Calculated properties

Formula & Symmetry & Case & Theory & Remark & Result & measured \\
\hline
W$_{2}$Co$_{21}$B$_{6}$ & #225 & - & DFT (r2SCAN) & - & lowest plasmon 22.27 eV & - \\
CaIrSn & #62 & - & DFT (r2SCAN) & - & quadrupole coupling size (Ir) 324 MHz; highest NQR line (Ir) 163 MHz & - \\
BaAuGa & P-6m2 & 197Au Mössbauer spectrum & DFT (r2SCAN) & - & quadrupole splitting (Au) 4.11 mm/s; field gradient Vzz (Au) 38.8 ×10²¹ V/m²; field gradient's asymmetry (Au) 0.04 & - \\
Na2CaUSe4 & P2/m & - & r²SCAN+rVV10 & - & energy above hull 11 meV/atom & - \\
AgNi$_{2}$TeO$_{6}$ & #1 & - & r²SCAN+U & - & rms displacement along one axis at 298 K (Ag) 0.076 Å; rms displacement along one axis at 298 K (Ni) 0.073 Å; rms displacement along one axis at 298 K (Te) 0.058 Å; rms displacement along one axis at 298 K (O) 0.080 Å & - \\
SrGdAuTe$_{2}$Se & #63 & recoil-free γ-ray resonance absorption by gold-197 & r²SCAN+rVV10 & - & quadrupole splitting (Au) -0.68 mm/s; field gradient Vzz (Au) -5.96 ×10²¹ V/m²; field gradient's asymmetry (Au) 0.65 & - \\
Fe$_{5}$Ni$_{5}$Cu$_{2}$ & #12 & - & r²SCAN with spin–orbit coupling & - & orbital moments (spins along [0.08 0 1], Cu) 0.006 μB & - \\
zirconium(I) chloride & #164 & - & DFT (r2SCAN) & - & mean field temperature 18 K; Curie Weiss temperature 18 K & - \\
La$_{2}$ScAu$_{2}$ & #127 & recoil-free γ-ray resonance absorption by gold-197 & DFT (r2SCAN) & - & quadrupole splitting (Au) 4.09 mm/s; field gradient Vzz (Au) 34.2 ×10²¹ V/m²; field gradient's asymmetry (Au) 0.90 & - \\
Ca$_{2}$VO$_{4}$Cl & #57 & F at the O position, site multiplicity 8, Wyckoff letter e, coordinates 0.21 0.57 0.03 & r²SCAN with HSE06 band edges & further charges may be stable & classical barrier to nonradiative capture (hole capture at charge 0) 0.78 eV & - \\
sillenite-type bismuth silicon oxide & - & Ni at the Bi position & r²SCAN with HSE06 band edges & - & transition level below conduction band (-2/-3) 0.34 eV & - \\
Ca$_{2}$PtZn$_{6}$ & #164 & - & DFT (r2SCAN) & - & field gradient Vzz (Pt) -0.64 ×10²¹ V/m²; field gradient's asymmetry (Pt) 0.00 & - \\
Mg$_{8}$B$_{5}$N$_{10}$I & #74 & Mg vacancy defect, 8i site at (0.2, 0.25, 0.03) & DD-RSH-CAM & - & transition level above valence band (+1/0) 1.96 eV; transition level below conduction band (+1/0) 3.41 eV; transition level above valence band (0/-1) 2.18 eV; transition level below conduction band (0/-1) 3.19 eV & - \\
Hf$_{3}$Co$_{2}$Zn$_{3}$ & #189 & - & DFT (r2SCAN) & - & mean spins by Hirshfeld partitioning (Co) 0.75 μB & - \\
NiPt$_{2}$F$_{8}$ & #12 & - & r²SCAN+U shifted to the HSE06 gap & - & Abbe number 6.0 & - \\
Li(110) on a Co2Si-type Ni$_{2}$Si(101) substrate & - & - & r²SCAN+rVV10 & this method failed its lab check & work of adhesion (at most twice the metal's surface energy) 1.21 J/m² & - \\
Mg$_{2}$Ir$_{2}$Zn$_{3}$ & #12 & recoil-free γ-ray resonance absorption by iridium-193 & DFT (r2SCAN) & - & quadrupole splitting (Ir) -0.81 mm/s; field gradient Vzz (Ir) -4.66 ×10²¹ V/m²; field gradient's asymmetry (Ir) 0.88 & - \\
pyrochlore Cd$_{2}$Re$_{2}$O$_{7}$ & - & - & BLYP & - & volume 13.0 Å³ per atom & volume = 12.13 Å³/atom (diffraction) \\
Rb$_{2}$CdNp$_{3}$S$_{8}$ & #8 & recoil-free γ-ray resonance absorption by neptunium-237 & r²SCAN+rVV10 & - & mean isomer shift against NpAl2 -4 mm/s & - \\
LiSc2Br6 & C2/c & - & r²SCAN+rVV10 shifted to the HSE06 gap & - & direct absorption at 589 nm 24 per μm & - \\
GaAl$_{2}$As$_{3}$ & #9 & native Al interstitial & hybrid DFT (HSE06) & - & transition level above valence band (+3/+1) 0.39 eV; transition level below conduction band (+3/+1) 1.69 eV & - \\
trigonal GST-124 & - & n-type carriers & r²SCAN with spin–orbit coupling & The undoped crystal's own electrons and holes change the coefficient by 10 μV/K or more up to 10¹⁸ per cm³ at 300 K, up to 10¹⁹ at 600 K and up to 10²⁰ at 900 K, and the second set's often at heavier doping and lower temperature too. Those values, of which some even have their sign reversed, hang on the gap, and on giving electrons and holes the same relaxation time. r2SCAN usually makes a gap too narrow. HSE06 gives these bands a gap of 0.21 eV & Seebeck coefficient at 900 K (doping 1e+18 per cm³) 31 μV/K; Seebeck coefficient at 900 K (doping 1e+19 per cm³) -23 μV/K & - \\
Mg4P6N12Te & I-43m & at 600 K & DFT (r2SCAN) & - & four phonon percent of heat carrying phonons scattering 8; tunnelling percent of conductivity 6 & - \\
CaIr$_{2}$Al$_{2}$ & #127 & - & DFT (r2SCAN) & - & field gradient Vzz (Ir) -36.2 ×10²¹ V/m²; field gradient's asymmetry (Ir) 0.33 & - \\
D019 Mn$_{3}$Ga & #194 & neutral Ga vacancy defect, gallium-rich environment & DFT (r2SCAN) & ends as Mn on Ga's site, 4.8 Å from a vacancy of Mn & change of net moment -7.4 μB & - \\
K3CdCr2Cl9 & P-3m1 & - & DFT (r2SCAN) & - & spin wave stiffness 292 meV Å²; exchange stiffness 2.5 pJ/m & - \\
RbIrSbO$_{6}$ & #149 & - & DFT (r2SCAN) & - & magnetic moment 0.00 μB per atom & - \\
CsLu7S11 & Cmce & on the r2SCAN+rVV10 structure & G0W0 from r²SCAN, plus r²SCAN's shift by spin-orbit coupling & - & calculated band gap 3.40 eV & - \\
CsHgNpTe$_{3}$ & #63 & - & r²SCAN+rVV10 shifted to the HSE06 gap & - & direct absorption at 589 nm 9.1 per μm & - \\
Mn$_{3}$PtO$_{8}$ & #166 & - & r²SCAN with spin–orbit coupling & - & magnetic anisotropy constant 0.14 MJ/m³; magnetic anisotropy energy 0.037 meV per magnetic atom & - \\
TiRhPt$_{2}$ & #123 & - & DFT (r2SCAN) & - & field gradient Vzz (Pt) -6.00 ×10²¹ V/m²; field gradient's asymmetry (Pt) 0.33 & - \\
CeIrH$_{3}$ & #63 & recoil-free γ-ray resonance absorption by iridium-193 & DFT (r2SCAN) & - & quadrupole splitting (Ir) 3.06 mm/s; field gradient Vzz (Ir) 19.8 ×10²¹ V/m²; field gradient's asymmetry (Ir) 0.08 & - \\